1. orthorhombic NbTaLi2O6 (Pmm2): PBE V/N 12.7 A^3/atom
2. cubic InAuCs2Br6 (Fm-3m), pressure: 0.5 GPa: PET-OMat-S (machine-learned potential) V/N 34.4 A^3/atom
3. HfMo2N3 (P-3m1): PET-OMat-S (machine-learned potential) V/N 10.7 A^3/atom
4. trigonal MoWC (P3m1), uniaxial strain ε = -3% along [1-100]: PBEsol V/N 12.1 A^3/atom
5. alpha-WB, uniaxial strain ε = -1% along [110]: PBEsol V/N 10.2 A^3/atom [measured: unstrained WB (I41/amd): volume 10.27 Å³/atom (diffraction)]
6. tetragonal FeZnO2 (P4/mmm): PBEsol V/N 9.9 A^3/atom
7. cubic TaSe2 (Pa-3): optB88-vdW V/N 22.0 A^3/atom [measured: TaSe2 (P63/mmc): volume 21.58 Å³/atom (diffraction)]
8. rock-salt HfN: r²SCAN V/N 11.5 A^3/atom [measured: volume 11.53 Å³/atom (diffraction)]
9. trigonal Nb3SnPb2O9 (P-3m1), uniaxial strain ε = +2% along [11-20]: PET-OMAD-S (machine-learned potential) V/N 13.2 A^3/atom
10. monoclinic Ge4Sb2BrI (Cm): PBEsol V/N 26.4 A^3/atom
11. Au2Pb (Fd-3m): r²SCAN V/N 21.7 A^3/atom [measured: volume 20.75 Å³/atom (diffraction)]
12. wurtzite ZnTe: bond-order (force field) V/N 27.4 A^3/atom [measured: volume 27.59 Å³/atom (diffraction)]
13. tetragonal InTlTe2 (I4/mcm): PET-OMat-S (machine-learned potential) V/N 34.9 A^3/atom [measured: volume 32.38 Å³/atom (diffraction)]
14. tetragonal NbFeBa2O6 (P4/mmm): AM05 (remark: not the ground state) V/N 13.2 A^3/atom
15. YSc2In2N5 (Imm2), -1% uniaxial strain along [100]: SevenNet-l3i5 (machine-learned potential) V/N 12.8 A^3/atom
16. monoclinic ZnCd3SSe3 (Cm), under biaxial strain of +1% in the (001) plane: Stillinger-Weber (force field) V/N 25.9 A^3/atom